DFT results

Q: What does r²SCAN+D3 give for C15 ScAl2 (space group Fd-3m)?
A: The volume is 18 Å³ per atom.

Q: What does vdW-DF3-opt2 give for rubidium tetrachlorocuprate (space group Cmce, no. 64)?
A: The volume is 27 Å³ per atom.
When it is measured, the volume is 28.70 Å³/atom (diffraction).

Q: What does revPBE give for Zn2MoO4(SeO3) (space group P21, no. 4) (remark: it relaxed far from the starting structure)?
A: The volume is 19 Å³ per atom.
As measured, it has a volume of 13.87 Å³/atom (293 K, diffraction).

Task: estimate the r2SCAN result for osmium sesquisilicide (space group Pbcn, no. 60).
Answer: volume 14 Å³ per atom
In the lab, it shows a volume of 13.74 Å³/atom (diffraction).

Task: estimate the LDA result for PdPb2 (space group I4/mcm, no. 140).
Answer: volume 22 Å³ per atom
Experimentally, it has a volume of 22.95 Å³/atom (diffraction).

Q: What does vdW-DF-cx give for LiEuPSe4 (space group Ama2, no. 40)?
A: The volume is 24 Å³ per atom.

Task: estimate the r²SCAN0 result for iron pyroborate (space group P-1, no. 2).
Answer: volume 10 Å³ per atom

Task: estimate the HSE06 result for C15 LaRh2 (space group Fd-3m).
Answer: volume 18 Å³ per atom
When it is measured, the volume is 18.63 Å³/atom (diffraction).